[DFT (PBE)] CaF2-type NiSi2: lattice parameter along the a axis = 5.445 angstrom [experimental value: a = 5.407 Å (bulk)]
[r²SCAN+D3(BJ)] tetragonal Na3S4Sb (remark: doubtful: it includes the strain energy of another functional's geometry): formation energy = -1.02 eV per atom
[DFT (PBE)] ordered PbTe0.25Se0.75 in Pm-3m, neutral Cu(i) center, 32-atom supercell, referenced to the pure elements (remark: doubtful: it includes the strain energy of another functional's geometry): energy of formation = 1.06 eV
[DFT (PBEsol)] ordered Si1.5Ge0.5C in C2: near-Fermi-level density of states (DOS, window half-width ≈ 0.4 eV) = 0.205 states/eV per atom, ΔE_mix vs. Imm2 SiGe and Imm2 SiC = 68.54 meV/atom
[DFT (r2SCAN)] Sb2Te3, Bi(Te) center (6-fold site) in a sheet, with 16.7% bismuth and -0.5% equibiaxial strain in the sheet plane: WF = 4.88 eV
[PET-OMat-S (machine-learned potential)] Cr3N4Ta3W2 in P4mm: elastic stiffness c44 = 116.5 GPa, Poisson's ratio (Voigt–Reuss–Hill average) = 0.288
[DFT (PBEsol)] ordered PbS0.5Se0.25Te0.25 in P-1, neutral V(Se) center, 32-atom supercell: mean radial shift ⟨Δr⟩ of the defect's first neighbours (negative if inward) = -0.055 angstrom, largest displacement of a host atom = 0.133 angstrom
[DFT (LDA)] CuPd3 in I4/mmm, neutral V(Pd) center (site 1 of 2), 32-atom supercell (remark: doubtful): near-Fermi-level density of states (DOS, window half-width ≈ 0.4 eV) = 1.036 states/eV per atom
[DFT (LDA)] GeMgO3 in C2/m, (001) facet, d_slab = 11.8 Å: conduction band minimum below the vacuum level = 4.92 eV
[DFT (LDA)] CdI2-type Te2Ti, -1.6% biaxial strain in the (0001) plane: near-Fermi-level density of states (DOS, window half-width ≈ 0.4 eV) = 0.548 states/eV per atom
[PET-OMat-S (machine-learned potential)] ordered AlP0.5Sb0.5 in Cm: mean atomic volume = 25.3 Å³/atom
[DFT (PBE)] CdPb3Te4 in R-3m, (11-20) facet, d_slab = 9.0 Å: conduction band minimum below the vacuum level = 3.59 eV
[Stillinger-Weber (force field)] Zn2SSe in R3m, (11-20) surface, 7.8 Å film: specific surface energy = 1.04 J m-2
[DFT (PBE)] rutile O2V, (100) facet, d_slab = 6.8 Å (remark: doubtful: it includes the strain energy of another functional's geometry): specific surface energy = 0.52 J m-2
[PBE0] SSeSn in P2/m, isolated sheet, 5 monolayers: theoretical band gap = 2.10 eV [experimental value: SSeSn (alloy, P-3m1): band gap 1.59 eV (nanostructure, diffuse reflectance)]
[DFT (PBE)] In3Pd2 in P-3m1, (10-10) facet, d_slab = 12.0 Å: WF = 4.34 eV